Computed values

[HISS] trigonal Sc3Ni2Cu (P-3m1), -0.8% biaxial strain in the (0001) plane: atomic volume = 16.1 Å3/atom
[rVV10] monoclinic C34H16 (P21/c), -1.5% biaxial strain in the (001) plane: atomic volume = 9.0 Å3/atom; vs measured: unstrained C34H16 (P21/c): volume 9.23 Å³/atom (100 K, diffraction)
[r²SCAN] B19 WIr (Pmma): atomic volume = 14.9 Å3/atom; vs measured: volume 14.78 Å³/atom (diffraction)
[r²SCAN] Ti2NbSb (Ama2): atomic volume = 17.9 Å3/atom
[HSE06] tetragonal CaAg6Ge2 (P4/mmm), -1% biaxial strain in the (001) plane: atomic volume = 19.3 Å3/atom
[r²SCAN] RbNa2MnO4 (I-4): net magnetization = 0.25 μB/atom
[vdW-DF2] rhombohedral SiCl3 (R-3) (remark: doubtful): harmonic average of the effective mass of holes over crystal directions = 2.277 m0
[SevenNet-0 (machine-learned potential)] tetragonal Ta4Ru3Co (I4/mmm): formation enthalpy = -0.28 eV atom⁻¹
[TM] orthorhombic ordered TiS0.5Se1.5 (Pmm2): density of states within about 0.4 eV of the Fermi energy = 0.487 states/eV per atom
[r2SCAN+rVV10] ZrHfSnS6 (P3m1), on the lattice of ZrHfSnSe6: C33 = 4.95 GPa, C44 = 5.07 GPa, ν_H = 0.121
[HSE12s] orthorhombic C6H2Br2N2O (P212121): calculated lowest direct bandgap = 2.771 eV
[HSE12s] rhombohedral SbSe2 (R-3m): density of states within about 0.2 eV of the Fermi energy = 0.567 states/eV per atom